Calculated properties

Ta3Pt2 (I4/mmm) by r²SCAN → net magnetization 0.00 μB/atom
Cs2Ba2Te3 (I213) by r²SCAN+rVV10 → net magnetization 0.00 μB/atom
Y2V2Si3O12 (I41/acd) by r²SCAN+U+rVV10 → net magnetization 0.00 μB/atom
Pr12AlGe8Si3 (Amm2) by r²SCAN (remark: 4f moments left out) → net magnetization 0.00 μB/atom
Na6Mg7Pt16 (Fm-3m) by r²SCAN → net magnetization 0.00 μB/atom
Rb2NaYH6 (Fm-3m) by r²SCAN → net magnetization 0.00 μB/atom
Mg2Ni2Ta2O9 (Pbcn) by r²SCAN+U (remark: the magnetic order is undecided) → net magnetization 0.00 μB/atom
Ca2SbI (R-3m) by r²SCAN+rVV10 → net magnetization 0.00 μB/atom
Ba2HgWO6 (I4/m) by r²SCAN → net magnetization 0.00 μB/atom
Co5Au2Ga2 (I4/mmm) by r²SCAN (remark: the magnetic order is undecided) → net magnetization 0.93 μB/atom
Sc4Nb20S41 (R3m) by r²SCAN+rVV10 (remark: the magnetic order is undecided) → net magnetization 0.03 μB/atom
FeOs (Pm-3m) by r²SCAN → net magnetization 0.00 μB/atom
K5Mo3O11(OH) (P-1) by r²SCAN → net magnetization 0.00 μB/atom
copper(II) metavanadate (Pbcn) by r²SCAN+U+rVV10 (remark: the magnetic order is undecided) → net magnetization 0.00 μB/atom
Fe2CoGe (F-43m) by r²SCAN → net magnetization 1.47 μB/atom [measured: saturation moment per atom 1.35 μB (polycrystal, 5 K, SQUID magnetometry at 5 T)]
Ba2Si2Se (C2/c) by r²SCAN → net magnetization 0.00 μB/atom
KTi12Sn2Bi4Sb8 (Pmm2) by r²SCAN+rVV10 → net magnetization 0.00 μB/atom
Mg24Zn4CrV3O32 (I4/mmm) by r²SCANh (remark: the magnetic order is undecided) → net magnetization 0.02 μB/atom
LaPd2 (Fd-3m) by r²SCAN → net magnetization 0.00 μB/atom
stannous selenide (Imm2) by r²SCAN+rVV10 → net magnetization 0.00 μB/atom
gadolinium copper oxide (I4/mmm) by r²SCAN+U+rVV10 → net magnetization 0.00 μB/atom
ScTi3Ni12 (P-6m2) by r²SCAN → net magnetization 0.00 μB/atom
GeSb2Se4 (R3m) by r²SCAN+rVV10 → net magnetization 0.00 μB/atom
Zr25Pd3Ge12 (I4/mcm) by r²SCAN (remark: the magnetic order is undecided) → net magnetization 0.15 μB/atom
Ba2C3 (Pnnm) by r²SCAN → net magnetization 0.00 μB/atom
Y11Ga20CrO48 (C2) by r²SCANh (remark: the magnetic order is undecided) → net magnetization 0.04 μB/atom
YAsS3 (Cmc21) by rev-vdW-DF2 → net magnetization 0.00 μB/atom
HfI2Cl2 (P2/c) by r²SCAN+rVV10 → net magnetization 0.00 μB/atom
Tl2HgCdInTa3O14 (P-1) by r²SCAN+rVV10 → net magnetization 0.00 μB/atom
α-lithium aluminium oxide by r²SCAN+rVV10 → net magnetization 0.00 μB/atom
Ce2AsO2 (Pnma) by r²SCAN (remark: the magnetic order is undecided) → net magnetization 0.20 μB/atom
TaN2H2 (R3m) by r²SCAN+rVV10 (remark: the magnetic order is undecided) → net magnetization 0.00 μB/atom